Computed values

[GGA-PBE] CaF2-type nickel disilicide: atomic volume = 13.4 Å^3/atom; vs lab value: volume = 13.17 Å³/atom (diffraction)
[r²SCAN] Al4PAs2Sb (space group R3m), +1% uniaxial strain along [0001]: computed band gap Eg = 0.67 eV
[MACE-MPA-0 (machine-learned potential)] Ru6Ta5Ti (space group P2/m, #10), ε_biax = -3% in the (010) plane, all other strains zero: energy difference ΔE with respect to the unstrained lattice = 51.98 meV per atom, mean in-plane stress σ∥ (positive = tensile) = -18.94 GPa
[GGA-PBEsol] InN4Sc2Y (space group I4/mmm, #139): single-crystal elastic constant C33 = 339.7 GPa, single-crystal elastic constant C44 = 126.2 GPa, ν (Hill average) = 0.235, longitudinal wave velocity of the polycrystalline aggregate = 7.752 km s⁻¹, transverse acoustic velocity vT in polycrystalline form = 4.562 km s⁻¹, θD from elastic constants = 650.6 K
[GGA-PBE] Ag2CuSn (space group Pmm2, #25): cell parameter a = 4.718 Å, b lattice parameter = 5.987 Å, c-axis lattice parameter = 5.074 Å, crystal density = 9.222 g/cm^3, mean nearest-neighbor separation = 2.876 Å
[DFT-LDA] NiFe (space group R-3m): total magnetic moment per atom = 1.44 μ_B/atom; vs lab value: Fe0.5Ni0.5 (alloy, Fm-3m): saturation moment per atom = 1.56 μB (single crystal, 300 K, disordered, volume magnetization)
[PBE+D3(BJ)] Al4Se3Te3 (space group P2/m, #10), biaxially strained by +0.5% in the (001) plane: cell parameter a = 6.664 Å, b lattice parameter = 3.783 Å, c-axis lattice parameter = 9.615 Å, crystal density = 4.986 g/cm^3, mean nearest-neighbor separation = 2.578 Å, minimum distance from Se to its nearest neighbors = 2.452 Å
[SevenNet-l3i5 (machine-learned potential)] CdGa3MgO8Sc (space group R3m, #160): GH = 54.92 GPa, isotropic Young's modulus in the Voigt–Reuss–Hill (VRH) scheme = 146.9 GPa, single-crystal elastic constant C11 = 237.1 GPa, single-crystal elastic constant C12 = 112.3 GPa, single-crystal elastic constant C13 = 98.86 GPa, single-crystal elastic constant C33 = 263.1 GPa
[GGA-PBEsol] rutile stannic oxide, under uniaxial strain of -1.5% in the [001] direction: atomic volume = 12.1 Å^3/atom; vs lab value: unstrained SnO2 (P42/mnm): volume = 11.92 Å³/atom (diffraction)
[GGA-PBEsol] La2MoN2O2 (space group P-6m2), at 1.5 GPa: cell parameter a = 3.471 Å, c-axis lattice parameter = 9.848 Å, crystal density = 7.012 g/cm^3, mean nearest-neighbor separation = 2.204 Å, minimum distance from N to its nearest neighbors = 2.004 Å, d_max from N to its first coordination shell = 2.859 Å
[GGA-PBEsol] HfSe4V, 2D sheet, biaxial in-plane strain ε = +2%: total magnetic moment per atom = 0.18 μ_B/atom
[HSE06@PBE] GaAl2SbAs2 (space group I-4m2): computed minimum vertical band gap = 1.452 eV
[GGA-PBEsol] AlGaO3 (space group Cm, #8): hole effective mass (harmonic mean over directions) = 3.362 m_0
[GGA-PBE] AlLiP3Ta (space group Ama2, #40) (remark: doubtful: it includes the strain energy of another functional's geometry): formation enthalpy = -0.35 eV atom⁻¹
[GFN1-xTB (tight binding)] zinc-blende GeSi (space group F-43m, #216), biaxially strained by +1.2% in the (110) plane: lowest optical-branch frequency at the BZ center (negative for an imaginary mode) = 316.7 cm-1
[GGA-PBE] Ge2N4Zr (space group R3m, #160) (remark: doubtful): c-axis lattice parameter = 15.25 Å